| Crystal | Symmetry | System | Functional | Remark | Result | measured |
|---|---|---|---|---|---|---|
| HfS2Se6Sn3 | P3m1, no. 156 | phosphorus on the selenium site (P_{Se}) (site 3 of 6), 1 out of 18 | PBE+D3(BJ) | - | substitutional energy 2.06 eV | - |
| GeSi2 | Cm, no. 8 | neutral silicon-site vacancy (V_{Si}) (site 8 of 8), 36-site supercell, μ_Ge at the Ge-rich limit | DFT-LDA | doubtful: it includes the strain energy of another functional's geometry | ΔEf 2.88 eV | - |
| Al2AsP(11-20) | P3m1, no. 156 | film thickness 7.8 Å | DFT-LDA | - | ionization potential 5.83 eV | - |
| Al4SSe2Te | P3m1, no. 156 | - | HSE | doubtful: it includes the strain energy of another functional's geometry | E_mix (ref. Al2TeSe and Al2SSe, both P-6m2) 26.29 meV/atom | - |
| As5Ga2In3 | Cm, no. 8 | - | GGA-PBE | - | cell volume per atom 27.2 A^3/atom | - |
| AlAs3Ga2 | Imm2, no. 44 | zinc on the gallium site (Zn_{Ga}), 1 out of 10 | r²SCAN | doubtful: it includes the strain energy of another functional's geometry | substitutional energy 0.89 eV | - |
| double perovskite Ba2LuNbO6 | - | neutral barium-site vacancy (V_{Ba}), periodic cell with 30 atoms | GGA-PBE | - | average outward relaxation of the first-neighbor shell around the defect 0.078 Å; max. displacement of host atoms 0.123 Å | - |
| AlGa2PSb2(11-20) | P3m1, no. 156 | film thickness 6.3 Å | GGA-PBEsol | - | surface energy 0.60 J m⁻² | - |
| NbO4V | I-4m2, no. 119 | - | GGA-PBE | - | computed band gap 0.00 eV | - |
| NaS2Y | R-3m, no. 166 | - | r²SCAN | - | cell length a 3.972 Å; c lattice constant 19.81 Å | a = 3.96 Å (X-ray diffraction) |
| orthorhombic Sb2Se3 | - | sheet, thickness 1 layer | rev-vdW-DF2 | - | conduction band minimum below the vacuum level 4.60 eV | Sb2Se3 (Pnma): electron affinity = 4.15 eV |
| Pt2Si2Y(100) | P4/nmm, no. 129 | film thickness 6.3 Å | rev-vdW-DF2 | - | DOS near EF (about ±0.2 eV) 0.710 states/eV per atom | - |
| wurtzite MgSe | P63mc | - | DFT-LDA | doubtful: it includes the strain energy of another functional's geometry | formation energy from the elements -1.28 eV/atom | MgSe (rocksalt, Fm-3m): formation enthalpy = -1.411 eV/atom (298 K) |
| Ba2O6TiZr | Fm-3m, no. 225 | - | DFT-LDA | - | computed band gap 2.31 eV | Ba2O6TiZr (alloy, Pm-3m): band gap = 3.3 eV (diffuse reflectance) |
| MgNi2P | Pnma | (100) surface, 6.4 Å film | r²SCAN | - | work function φ 3.50 eV | - |
| Hf2ZrTiO8 | P-42m | Y substituting for Hf, 1 in 4 | GGA-PBEsol | - | cell length a 5.093 Å; c lattice constant 5.062 Å; average distance from the dopant site to its 8 nearest neighbors 2.325 Å; volume change per atom 3.282 % | - |
| CoAl2 | P-3m1 | (11-20) surface, 4.1 Å film | DFT-LDA | doubtful: it includes the strain energy of another functional's geometry | surface energy 1.86 J m⁻² | - |
| BiCuOTe | P4/nmm, no. 129 | platinum on the copper site (Pt_{Cu}), 1 out of 8 | TPSS | - | DOS near EF (about ±0.4 eV) 0.177 states/eV per atom | - |
| Bi2FeAlO6 | R3 | Ge substituting for Bi (site 2 of 2), 1 in 8 | GGA-PBEsol | not the ground state | M_tot per cell 19 Bohr magnetons; highest spin magnetic moment among all atomic sites 3.928 Bohr magnetons | - |
| FeNi(11-20) | R-3m, no. 166 | film thickness 7.6 Å | GGA-PBE | - | surface energy 2.20 J m⁻² | - |
| AsGa2InP2(100) | Imm2, no. 44 | film thickness 4.0 Å | PET-OMat-S (machine-learned potential) | - | surface energy 0.47 J m⁻² | - |
| Al5As4P | I-4, no. 82 | neutral arsenic-on-aluminum antisite (As_{Al}) (next to 3 As and 1 P), periodic cell with 30 atoms | r²SCAN | - | computed largest spacing between adjacent energy levels near the Fermi level 0.967 eV; computed occupied-unoccupied gap 0.602 eV | - |
| Ag2GaInSe4 | I-4, no. 82 | - | GGA-PBEsol | - | cell volume per atom 25.8 A^3/atom | - |
| Pb3S2Se | Immm | (010) surface, 6.0 Å film | PET-MAD-S 1.6 (machine-learned potential) | - | surface energy 0.14 J m⁻² | - |